- MoO8SbTm2 in Cmmm, No. 65: r2SCAN+U energy offset ΔE to the next same-spin valence band 0.10 eV
- Ag6InNO11 in Fmm2, No. 42: r2SCAN meta-GGA size of the N NMR quadrupolar coupling CQ 0.514 MHz, frequency of the uppermost N NQR line 0.405 MHz
- Br2Fe2I6Mn in P-3, No. 147: r2SCAN+U+rVV10 theoretical energy band gap 1.37 eV
- Ge2Pt2Th in P4/nmm, No. 129: r2SCAN meta-GGA DOS at the Fermi level (SOC included) 0.35 per eV per atom
- Al3NiSi2Ti3 in P-62m, No. 189: r2SCAN meta-GGA free-carrier plasma frequency 2.86 eV, √⟨v_F²⟩ 2.69 ×10⁵ m/s, ρλ 18.0 ×10⁻¹⁶ Ω m², minimum plasma energy ħω_p 2.45 eV, ωp,max 3.05 eV, ρλ along the most favorable axis 17.4 ×10⁻¹⁶ Ω m²
- BrI3Ti in P21/m, No. 11: r2SCAN+rVV10 size of the Br NMR quadrupolar coupling CQ 84.6 MHz, frequency of the uppermost Br NQR line 42.3 MHz
- BiHfPZr in P-3m1, No. 164: r2SCAN meta-GGA average QTAIM atomic volume of Hf 14.8 Å^3, average QTAIM atomic volume of Zr 15.0 Å^3, average QTAIM atomic volume of Bi 32.8 Å^3, average QTAIM atomic volume of P 23.9 Å^3
- C14H18N12NiO8 in P-1, No. 2: r2SCAN+rVV10 EFG Vzz (Ni) 2.13 ×10²¹ V/m², EFG asymmetry parameter η at the Ni site 0.23, size of the Ni NMR quadrupolar coupling CQ 8.33 MHz, frequency of the uppermost Ni NQR line 4.20 MHz
- CoRhPt in I4mm: r2SCAN meta-GGA average QTAIM atomic volume of Co 10.0 Å^3, average QTAIM atomic volume of Rh 14.4 Å^3, average QTAIM atomic volume of Pt 16.4 Å^3
- AlAuTa2 in Pmmm, No. 47: r2SCAN meta-GGA CIELAB lightness 77, a* value 3, b* value -1, C* (CIELAB color) 3
- CsCuCl3 in P6122: r2SCAN+rVV10 shifted to the HSE06 gap static refractive index n(0) 1.82, high-frequency dielectric constant 3.30, n(589 nm) 1.89, optical anisotropy Δn in the long-wavelength limit 0.033, birefringence (λ = 589 nm) 0.039, V-number 10 [measured: refractive index 1.75 (powder, at 589 nm, in the basal plane, grain immersion)]
- MgNbRu2 in P4/mmm: r2SCAN meta-GGA σ_abs/V for a small spherical nanoparticle in water at λ = 400–700 nm 6.4 μm²/μm³, σ_abs/V for a small spherical nanoparticle in water at λ = 700–1350 nm 5.3 μm²/μm³
- Cs2I5PaSe in I4mm, No. 107: r2SCAN shifted to the HSE06 gap + spin-orbit coupling static refractive index n(0) 2.04, high-frequency dielectric constant 4.18, n(589 nm) 2.17, optical anisotropy Δn in the long-wavelength limit 0.058, birefringence (λ = 589 nm) 0.072, direct absorption onset at α = 1 μm⁻¹ 2.52 eV
- BaInGa in P4/nmm: r2SCAN meta-GGA width of the hyperbolic frequency range 0.17 eV, average interband ε₂ between 800 and 2500 nm 17
- cubic double perovskite Ba2CaMoO6: r2SCAN shifted to the HSE06 gap static refractive index n(0) 2.14, high-frequency dielectric constant 4.58, n(589 nm) 2.22, V-number 19, direct absorption onset at α = 1 μm⁻¹ 3.87 eV, theoretical offset of the absorption onset above the band gap 0.41 eV
- F5Ni3O in P2/m, No. 10: HSE06 hybrid DFT theoretical Eg (direct) 2.82 eV
- Li2Na2O4Rh in C2/m, No. 12: HSE06 hybrid DFT theoretical energy band gap 1.57 eV
- CoRuTa in P63/mmc, No. 194: r2SCAN meta-GGA free-carrier plasma frequency 3.94 eV, √⟨v_F²⟩ 3.64 ×10⁵ m/s, ρλ 13.4 ×10⁻¹⁶ Ω m², minimum plasma energy ħω_p 3.72 eV, ωp,max 4.33 eV, ρλ along the most favorable axis 12.6 ×10⁻¹⁶ Ω m²
- S2TeY4 in R-3m, No. 166: r2SCAN+rVV10 CIELAB lightness 73, a* value -1, b* value 20, C* (CIELAB color) 20
- AlGaSr2Te5 in Cmc21, No. 36: r2SCAN+rVV10 ΔE_hull 72 meV atom⁻¹, E_coh per atom 3.69 eV per atom, ρ 5.32 g/cm³, spin-orbit-corrected formation energy per atom -1.103 eV per atom
- IrO4Sn in Cmmm, No. 65: r2SCAN meta-GGA ε2^inter(0.5 eV) 13, ε2^inter(0.75 eV) 8.6, ε2^inter(1 eV) 3.2, ε2^inter(1.25 eV) 1.6, ε2^inter(1.5 eV) 0.85, ε2^inter(2 eV) 0.28
- K2PtS2 in Immm, No. 71: r2SCAN meta-GGA compression modulus 40 GPa
- HoIr2 in Fd-3m: r2SCAN meta-GGA unscreened Drude plasma frequency ħω_p 2.65 eV, lowest plasmon frequency 12.95 eV, −Re(ε)/Im(ε) at a wavelength of 633 nm 0.17, solar energy absorption of an opaque layer 34 %, T_lum (film thickness 10 nm) 13 %, average interband ε₂ between 800 and 2500 nm 62
- CsSnBrCl2 in I4/mcm: r2SCAN meta-GGA band gap Eg neglecting spin-orbit coupling (r2SCAN) 0.84 eV [measured: CsSnBrCl2 (alloy, Pm-3m): band gap 2.42 eV (diffuse reflectance)]